NaAsSe2 (space group R3m) by PET-OMAD-S (machine-learned potential) => atomic volume 23.0 Å^3/atom; vs experiment: NaAsSe2 (Pc): volume = 25.47 Å³/atom (100 K, diffraction)